| Compound | Space group | Case | Theory | Result | lab value |
|---|---|---|---|---|---|
| Mn3Pd7 | C2/m | (100) surface | DFT (r2SCAN) | work function φ 4.31 eV | - |
| intermetallic Nb5Al | Cmmm, orthorhombic | - | DFT (r2SCAN) | bulk elastic modulus 167 GPa | - |
| LaCoO3 | R-3c | - | r2SCAN+U | formation energy -2.55 eV per atom | formation enthalpy -1232 kJ/mol (powder, 298.15 K, acid solution calorimetry) |
| PdSeS | P2_12_12_1, orthorhombic | - | phonons at Γ and the response to a field (r2SCAN+rVV10) | low-frequency dielectric constant used as input to AMSET 14.0; effective polar optical phonon energy 15 meV | - |